First-principles data

[r²SCAN] Be5CuRe8 (#123): formation energy = -0.1 eV atom⁻¹
[HSE06] LaAlN2 (P3121): formation energy = -1.5 eV atom⁻¹
[r2SCAN+rVV10] stannite Cu2SiTe4Zn: formation energy = -0.2 eV atom⁻¹
[r²SCAN] Cu3Mg2Pd (#194): formation energy = -0.2 eV atom⁻¹
[r²SCAN] CuS2Tb (#14): formation energy = -1.6 eV atom⁻¹
[PBEsol] OsPtRe6 (#187): formation energy = -0.1 eV atom⁻¹
[r²SCAN] Al6La4O24SiSr4W (#65): formation energy = -3.4 eV atom⁻¹
[rev-vdW-DF2] F3NO (#160): formation energy = -0.6 eV atom⁻¹
[r²SCAN] As2Zn3 (#15): formation energy = -0.2 eV atom⁻¹ [lab value: As2Zn3 (I41/acd): formation enthalpy = -0.2827 eV/atom (emf of a molten-salt cell)]
[r2SCAN+rVV10] PbFCl-type ClNdO: formation energy = -3.5 eV atom⁻¹ [lab value: formation enthalpy = -1000 kJ/mol, or -3.456 eV/atom (powder, average of published experimental values)]
[r²SCAN] BN2Tm (#166): formation energy = -1.6 eV atom⁻¹
[r²SCAN] Al3Sc4Zn (#166): formation energy = -0.5 eV atom⁻¹
[r2SCAN+U] CuO3Pd2 (#66): formation energy = -0.7 eV atom⁻¹
[r²SCAN] FeNiSb6 (C2/m): formation energy = -0.1 eV atom⁻¹
[r2SCAN+rVV10] CaLi2S4Si4 (#164): formation energy = -1.0 eV atom⁻¹
[HSE06] B16Cs2F24N16Si3Sn5 (#1): formation energy = -2.1 eV atom⁻¹
[r2SCAN+rVV10] BeS (#136): formation energy = -1.2 eV atom⁻¹ [lab value: BeS (F-43m): formation enthalpy = -233 kJ/mol (298 K, thermochemical tables)]
[r²SCAN] As2CdZn2 (#142): formation energy = -0.2 eV atom⁻¹
[HSE06] BaNiO3 (P63cm): formation energy = -1.8 eV atom⁻¹
[r²SCAN] Li3Mn5Ni5Ge5 (C2): formation energy = -0.3 eV atom⁻¹
[r2SCAN+rVV10] Ga3Sb4V (#215): formation energy = 0.0 eV atom⁻¹
[r2SCAN+rVV10] CdCs2O4Si (#29): formation energy = -2.2 eV atom⁻¹
[r2SCAN+rVV10] chalcopyrite AgInSe2: formation energy = -0.5 eV atom⁻¹ [lab value: formation enthalpy = -241.8 kJ/mol]
[r2SCAN+rVV10] AlGaTe5 (#82): formation energy = -0.3 eV atom⁻¹